Simulation summary

[DFT-r2SCAN] CuBiS2 in R-3m, no. 166: theoretical band gap = 0.44 eV; vs expt.: CuBiS2 (Pnma): band gap 1.65 eV (approximate value)
[r²SCAN+U] Na2FeTeO6 in P-31c: theoretical band gap = 1.84 eV
[DD-r²SCANH with spin-orbit coupling] I-WCu2S4 in I-42m, no. 121: theoretical band gap = 2.57 eV; vs expt.: band gap 2.1 eV (powder, diffuse reflectance)
[r²SCAN+U] LaNi2O6 in P-31m: theoretical band gap = 0.00 eV
[DFT-HSE06] Y3GaO6 in Cmc21: theoretical band gap = 5.45 eV; vs expt.: band gap 5.49 eV (powder, UV-visible absorption)
[r²SCAN+rVV10] CdH4P2O4 in C2/c, no. 15: theoretical band gap = 5.21 eV
[DFT-r2SCAN] CaK4As2 in P-4m2, no. 115: theoretical band gap = 1.16 eV
[DFT-r2SCAN] AlLi5O4 in P-4m2, no. 115: theoretical band gap = 5.81 eV
[r²SCAN+U] CrAg2F6 in P1, no. 1: theoretical band gap = 0.09 eV
[DFT-HSE06] WHgPbSrO6 in R3, no. 146: theoretical band gap = 2.83 eV
[DFT-r2SCAN] Cs2KCd3P3 in P4/nmm: theoretical band gap = 0.80 eV
[DFT-HSE06] Bi2BaNa4 in R-3m, no. 166: theoretical band gap = 0.63 eV
[r²SCAN+rVV10] Li3SbS4 in I-42m, no. 121: theoretical band gap = 2.33 eV
[DD-RSH-CAM with spin-orbit coupling] AlYO3 perovskite: theoretical band gap = 8.83 eV
[DFT-HSE06] CoP2 in P21/c: theoretical band gap = 0.77 eV; vs expt.: band gap 0.34 eV (powder, temperature dependence of resistivity)
[DFT-PBE] Sn4La5 in P63/mcm, no. 193: theoretical band gap = 0.00 eV